First-principles data

WC predicts that tetragonal AuGdOSe [P4/nmm, No. 129] has a reciprocal of the direction-averaged inverse hole effective mass of 0.259 m_e and a largest on-site spin moment of 6.876 μB.
DFT (r2SCAN) predicts that tetragonal ordered HfIrCoIn0.5Ga0.5 [P-4m2, No. 115] (+2% biaxial strain in the (001) plane) (remark: doubtful) has an E_strained − E_unstrained of 13.06 meV per atom.
rVV10 predicts that triclinic C5H5NTe3 [P-1, No. 2] (at 3 GPa) has a maximum distance from N to its first-shell neighbors of 1.382 Å and a (V − V_0)/V_0 of -13.32 %.
DFT-PBEsol predicts that HfZrB [P2/m] has a density of electronic states g(E) within roughly 0.4 eV on either side of the Fermi level of 0.619 states/eV per atom.
PBEsol+DMFT predicts that tetragonal FeScO3 [P4mm, No. 99] has a calculated energy band gap of 2.21 eV.
SevenNet-l3i5 (machine-learned potential) predicts that cubic In3Pu [Pm-3m, No. 221] (remark: not the ground state) has an E_form of -0.32 eV atom⁻¹.
DFT-PBEsol gives Co4PtNi [P-6m2] an E_form of 0.04 eV atom⁻¹.
DFT (r2SCAN) predicts that Ba2La2Cu2Se3S3 [Pm] (+3% biaxial strain in the (001) plane) has a calculated smallest direct gap of 1.209 eV.
DFT (LDA) gives MnSnGe [I4mm] (spins up-up-down-down) (remark: doubtful) an E − E(FM start) of 43.25 meV per Mn atom.
DFT (r2SCAN) gives orthorhombic SnRh [Pnma, No. 62] (+2.4% biaxial strain in the (100) plane) a calculated energy band gap of 0.00 eV.
DFT (r2SCAN) predicts that RbNaBi2Ti4O12 [Amm2] (on the lattice of KNaBi2Ti4O12) (remark: doubtful) has a reciprocal of the direction-averaged inverse hole effective mass of 1.515 m_e.
hybrid DFT (HSE06) predicts that cubic Laves phase Fe2La has an E_form of 0.24 eV atom⁻¹.
OFR2 gives orthorhombic SnCdS [Cmcm, No. 63] (at 1 GPa) a density of electronic states g(E) within roughly 0.2 eV on either side of the Fermi level of 0.256 states/eV per atom.
LAK gives a two-dimensional crystal of ScSb3Se4Te2 (remark: doubtful) an EA of 4.57 eV.
DFT (r2SCAN) predicts that In3AuAl2Sb6 [Pmm2] has a V/N of 32.2 A^3/atom.
PET-OMat-S+D3(BJ) (machine-learned potential) predicts that CSe2 [P42/mnm] has an E_form of 0.74 eV atom⁻¹.
hybrid DFT (HSE06) predicts that rhombohedral NbLa2LiO6 [R3, No. 146] has an E_form of -3.21 eV atom⁻¹.
DFT-PBEsol gives tetragonal Cu2Ir9Fe [P4/mmm, No. 123] an E_form of 0.14 eV atom⁻¹.
DFT (r2SCAN) predicts that tetragonal In4YLa3 [P4/mmm, No. 123] (+3% uniaxial strain along [100]) has a density of electronic states g(E) within roughly 0.2 eV on either side of the Fermi level of 0.495 states/eV per atom, an E_strained − E_unstrained of 2.059 meV per atom and an applied uniaxial stress (σ > 0 for tension) of 0.563 GPa.
hybrid DFT (HSE06) predicts that hexagonal La2O3 [P-3m1] (+2.4% shear strain between [0001] and [1-100]) has a m_e* of 1.00 m_e.
PBEsol+DMFT predicts that tetragonal Pd4RuFe3Sc8 [I4/mmm, No. 139] (at 12 GPa) has a calculated energy band gap of 0.00 eV.
rVV10 predicts that hexagonal Co3Mn [P-6m2, No. 187] (remark: doubtful) has a volumetric magnetocrystalline anisotropy K_mc (positive for easy axis, negative for easy plane) of 0.198 MJ/m³, an orbital moment of the most magnetic element of 0.064 μB, a Poisson's ratio ν_H in the Hill approximation of 0.272, a v_L (polycrystal) of 6.417 km s⁻¹, a shear sound speed (polycrystalline) of 3.590 km s⁻¹ and a Debye temperature (elastic) of 537.9 K.
DFT-PBEsol gives monoclinic AuSbTe [C2/m, No. 12] a density of electronic states g(E) within roughly 0.2 eV on either side of the Fermi level of 0.297 states/eV per atom.
rVV10 gives orthorhombic C2N2O3 [Pnma, No. 62] an E_form of 0.38 eV atom⁻¹.
PET-OMat-S (machine-learned potential) gives tetragonal ordered Y4FeIn0.5Ga2.5 [I4/mmm, No. 139] an arithmetic mean of the Voigt and Reuss shear moduli of 30.20 GPa, a VRH-averaged elastic modulus E of 76.70 GPa, an elastic constant C11 of 105.0 GPa, an elastic constant C12 of 19.94 GPa, an elastic constant C13 of 44.04 GPa and an elastic constant C33 of 74.49 GPa.
DFT (r2SCAN) gives tetragonal Al2Pt4MnCr [P4/mmm, No. 123] (remark: not the ground state) a v_L (polycrystal) of 4.748 km s⁻¹, a shear sound speed (polycrystalline) of 2.458 km s⁻¹ and a Debye temperature (elastic) of 335.4 K.
hybrid DFT (HSE06) predicts that cubic PbCoIrMn [F-43m, No. 216] (on the lattice of MnIrCoGe) has a density of electronic states g(E) within roughly 0.2 eV on either side of the Fermi level of 0.237 states/eV per atom, a spin polarization near E_F of 33.27 %, an arithmetic mean of the Voigt and Reuss shear moduli of 93.55 GPa, a VRH-averaged elastic modulus E of 256.1 GPa, an elastic constant C11 of 382.7 GPa and an elastic constant C12 of 295.4 GPa.
GFN1-xTB (tight binding) predicts that rock-salt InN [Fm-3m] (remark: without LO-TO splitting) has an ω_max(Γ) of 256 cm^-1. Experiment gives InN (F-43m) a highest zone-centre phonon of 457 cm⁻¹ (film, Raman scattering).
HLE17 gives monoclinic Cr2FeNaO8 [C2/m, No. 12] a largest on-site spin moment of 3.997 μB.
DFT-PBEsol gives tetragonal Al7CdSr2 [P-4m2, No. 115] a V/N of 22.1 A^3/atom.
DFT-PBEsol gives trigonal Zn2Cd3MgSe6 [P3m1, No. 156] (remark: doubtful) a relative permittivity ε_r (electronic contribution, averaged over directions) of 7.210 and an orientationally averaged refractive index in the long-wavelength limit of 2.685.
DFT (r2SCAN) predicts that orthorhombic Ni6CrHf [Pmm2, No. 25] has a V/N of 11.9 A^3/atom.